| compound | symmetry | case | expt. | theory | result |
|---|---|---|---|---|---|
| orthorhombic BaMgF4 | Cmc21, no. 36 | - | volume 14.50 Å³/atom (200 K, diffraction) | PBE | mean atomic volume 15 Å^3/atom |
| Cs3Bi2I6Cl3 | P-3m1 | - | a = 8.244, c = 10.034 Å (trigonal layered <111> halide perovskite, 300 K, synchrotron powder XRD refinement) | revTPSS | a-axis lattice constant 8.359 Å; c 10.153 Å |
| Pb2O3 | P21/c | - | formation enthalpy -491.7 kJ/mol (298 K) | rev-vdW-DF2 | heat of formation -1.1 eV/atom |
| hexagonal perovskite Ba5Ta4O15 | - | on the r2SCAN structure | band gap 3.98 eV (powder, UV-vis diffuse reflectance) | r²SCAN with independent particles and HSE06's gap, where absorption reaches 1 per μm | computed optical energy gap 4.98 eV |
| alpha-MgH2 | P42/mnm, no. 136 | - | - | optB86b-vdW | computed minimum vertical gap between the valence and conduction bands 4.68 eV |
| Hf2SnC MAX phase | - | - | Young's modulus 237 GPa (211 MAX phase) | rVV10 | shear modulus (isotropic average) 82.8 GPa; polycrystalline elastic modulus E 207 GPa; polycrystalline Poisson's ratio ν 0.248; single-crystal elastic constant C11 233 GPa; single-crystal elastic constant C12 62.7 GPa; single-crystal elastic constant C13 101 GPa |
| trigonal RbFeMo2O8 | P-3m1, no. 164 | - | a = 5.69, c = 7.48 Å | revTPSS | a-axis lattice constant 5.737 Å; c 7.659 Å |
| cubic KTaO3 | Pm-3m, no. 221 | - | C44 109 GPa (at room temperature) | vdW-DF-cx | single-crystal elastic constant C33 452 GPa; single-crystal elastic constant C44 100 GPa; single-crystal elastic constant C66 100 GPa |
| ZnAl2O4 spinel | Fd-3m, no. 227 | - | volume 9.44 Å³/atom (diffraction) | BLYP | mean atomic volume 10 Å^3/atom |
| cubic perovskite BaSnO3 | - | - | smallest direct gap 3.57 eV (cubic perovskite, single crystal, 300 K, STEM-EELS) | vdW-DF3-opt2 | computed minimum vertical gap between the valence and conduction bands 1.21 eV |
| trigonal Cs3Sb2Br9 | P-3m1, no. 164 | - | a = 7.902, c = 9.712 Å (layered vacancy-ordered perovskite, 300 K, powder XRD) | PBEsol | a-axis lattice constant 7.850 Å; c 9.663 Å |
| LiYF4 | I41/a | - | volume 11.93 Å³/atom (diffraction) | r²SCAN+D4 | mean atomic volume 12 Å^3/atom |